First-principles data

Crystal; Symmetry; System; Method; Theoretical Eg [eV]; expt.
zincblende InP; -; -; GGA-PBEsol; 0.57; band gap 1.34 eV (zincblende, 300 K, direct)
Cd2SSe; P-4m2, #115; +2% strain applied along the [001] axis; WC; 0.61; -
B2 ScRu; -; (001) in-plane biaxial strain of -1%; GGA-PBE; 0.00; -
AlBPSb; P3m1, #156; -; AM05; 0.64; -
zincblende CdS; F-43m, #216; -; GW (G0W0@PBE); 1.94; band gap 2.4 eV (sphalerite)
wurtzite ZnO; P63mc, #186; +2.25% strain applied along the [0001] axis; GW (G0W0@PBE); 1.71; unstrained ZnO (adamantine, P63mc): band gap 3.3 eV (300 K)
zincblende AlP; -; -; GGA-PBEsol; 1.45; band gap 2.41 eV (zincblende, 298 K, indirect)
MgO; Fm-3m, #225; +1.6% strain applied along the [001] axis; HSE06@PBE; 6.39; unstrained MgO (cubic, Fm-3m): band gap 7.5 eV
NaMgAs; P4/nmm, #129; +2% biaxial strain parallel to (001), zero out-of-plane strain; HSE06@PBE; 1.60; -
rock-salt LiCl; Fm-3m; -; GGA-PBEsol; 6.35; band gap 9.4 eV
A15 W3Si; Pm-3n; -; GGA-PBEsol; 0.00; band gap 0 eV (A15, a metal, no gap)
TiSiC2; R3m, #160; (0001) in-plane biaxial strain of +0.75%; GGA-PBE; 1.28; -
Ga2AlN3; P3m1, #156; (0001) in-plane biaxial strain of +1%; B3LYP; 4.01; Ga2AlN3 (alloy, P63mc): band gap 4.09 eV (film, photoluminescence peak)
YP; Fm-3m, #225; -; HSE; 0.00; band gap 1.0 eV
TaW3; Pm-3m; on the lattice of TaCo3; AM05; 0.00; -
TaMo3; P4/mmm, #123; -; LAK; 0.00; -
zincblende ZnSe; -; -; r²SCAN; 1.87; band gap 2.58 eV (sphalerite, at Γ)
TiMoVC2; R3m, #160; -; r²SCAN; 0.00; -
HfSiC2; P-4m2, #115; -3% strain applied along the [100] axis; GGA-PBEsol; 0.00; -
face-centered cubic Li; -; -; optB86b-vdW; 0.00; Li (bcc, Im-3m): band gap 0 eV (a metal, no gap)
O3-NaRhO2; R-3m, #166; (0001) in-plane biaxial strain of +3%; SCAN; 1.61; unstrained NaRhO2 (R-3m): band gap 1.8 eV (298 K, UV-vis diffuse reflectance)
2H-SiC; P63mc; -1.5% biaxial strain in the (0001) plane; GGA-PBEsol; 1.92; unstrained SiC (2H, P63mc): band gap 3.3 eV
rock-salt CaS; Fm-3m; -; HSE06@PBE; 3.50; band gap 4.4 eV (indirect)
wurtzite CdSe; -; -; HSE; 1.31; band gap 1.73 eV (bulk)